DFT results

Calculations on elpasolite Cs2KScCl6 (space group Fm-3m) with TPSS yield a mean atomic volume of 34.2 Å^3/atom.
With HSE06+D3(BJ), we obtain for Sn₂PtSe₆ (space group R-3, rhombohedral) a mean atomic volume of 23.0 Å^3/atom.
With DFT (r2SCAN), we obtain for Hf2Nb2C3N (space group Pmmm) a mean atomic volume of 11.7 Å^3/atom.
With r²SCAN+SOC, we obtain for PtWZr₆ (space group I4/mmm, tetragonal) (-0.8% uniaxial strain along [110]) a mean atomic volume of 20.7 Å^3/atom.
With DFT (r2SCAN), we obtain for In₂SSe₂ (space group Cm, monoclinic) a mean atomic volume of 28.9 Å^3/atom.
Calculations on ScY₂Zn (space group P4/mmm, tetragonal) with DFT (PBEsol) yield a mean atomic volume of 24.7 Å^3/atom.
Calculations on GaInCu₂S₄ (space group I-4, tetragonal) with GAM yield a mean atomic volume of 21.3 Å^3/atom.
With DFT (PBEsol), we obtain for ScYNa₂Te₄ (space group P2/m, monoclinic) a mean atomic volume of 29.4 Å^3/atom.
Calculations on Y₂AsN (space group P4/mmm, tetragonal) with WC yield a mean atomic volume of 19.4 Å^3/atom.
Calculations on ZrSn₂Se₆ (space group R-3, rhombohedral) with r²SCAN+D3(BJ) yield a mean atomic volume of 26.5 Å^3/atom.
With PET-OMat-S (machine-learned potential), we obtain for AuCsSe₃ (space group C2/c, monoclinic) a mean atomic volume of 34.7 Å^3/atom. Measurements on it find a volume of 31.67 Å³/atom (diffraction).
Calculations on Sn₃Ge₂Si₃ (space group P3m1, trigonal) with AM05 yield a mean atomic volume of 26.0 Å^3/atom.
Calculations on IrAl3 (space group P-3m1) with vdW-DF-cx yield a mean atomic volume of 15.2 Å^3/atom.
With MACE-MPA-0 (machine-learned potential), we obtain for RbVI3 (space group P63/mmc) (remark: not the ground state) a mean atomic volume of 40.4 Å^3/atom. In experiments on RbVI3 (P63cm), the volume is 37.76 Å³/atom (diffraction).
With AM05, we obtain for IrLaCaSr₂ (space group P4/mmm, tetragonal) a mean atomic volume of 39.2 Å^3/atom.
With r²SCAN+rVV10, we obtain for Hg₂STe (space group P-4m2, tetragonal) (+1% biaxial strain in the (001) plane) a mean atomic volume of 30.3 Å^3/atom.
With Stillinger-Weber (force field), we obtain for Zn6S3Se2Te (space group P3m1) (-0.75% biaxial strain in the (0001) plane) a mean atomic volume of 22.3 Å^3/atom.
With SevenNet-l3i5 (machine-learned potential), we obtain for tetrapalladium sulfide (space group P-42₁c, tetragonal) a mean atomic volume of 15.3 Å^3/atom.
With DFT (LDA), we obtain for In2AgZn (space group P4mm) a mean atomic volume of 19.3 Å^3/atom.
With rVV10, we obtain for SnTiSe₄ (space group C2/m, monoclinic) (-1.2% biaxial strain in the (100) plane) a mean atomic volume of 24.8 Å^3/atom.
With DFT (PBEsol), we obtain for Zn₆S₅Te (space group P3m1, trigonal) a mean atomic volume of 20.6 Å^3/atom.
Calculations on RhMnHf₂ (space group P4/mmm, tetragonal) (-1.6% uniaxial strain along [110]) with DFT (r2SCAN) yield a mean atomic volume of 16.2 Å^3/atom.
With r²SCAN+rVV10, we obtain for Pd₂HfP₂ (space group P-3m1, trigonal) a mean atomic volume of 16.2 Å^3/atom.
With DFT (PBEsol), we obtain for Al₄NP₃ (space group P-4m2, tetragonal) a mean atomic volume of 17.3 Å^3/atom.
With MS0, we obtain for AuAgSn (space group P4/nmm) a mean atomic volume of 19.6 Å^3/atom.
Calculations on Pb₄SeS₂Te (space group Pmmm, orthorhombic) with BEEF-vdW yield a mean atomic volume of 30.9 Å^3/atom.
With DFT (r2SCAN), we obtain for InTi₄C₂Se (space group P-6m2, hexagonal) a mean atomic volume of 14.2 Å^3/atom.
With MACE-MPA-0 (machine-learned potential), we obtain for half-Heusler LaPtBi (space group F-43m) a mean atomic volume of 27.9 Å^3/atom.
With r²SCAN+D3(BJ)-ATM, we obtain for SnHfSi2O7 (space group C2) a mean atomic volume of 12.6 Å^3/atom.
With PET-OMat-S (machine-learned potential), we obtain for V₂W₂CN₃ (space group Cmmm, orthorhombic) a mean atomic volume of 9.7 Å^3/atom.
Calculations on InPS4 (space group I-4) (+1% uniaxial strain along [001]) with DFT (r2SCAN) yield a mean atomic volume of 24.9 Å^3/atom. Experimentally, unstrained InPS4 (I-4) has a volume of 23.87 Å³/atom (diffraction).
With DFT (r2SCAN), we obtain for SrLiNaSiO₄ (space group I-4, tetragonal) (-2% biaxial strain in the (001) plane) a mean atomic volume of 11.8 Å^3/atom.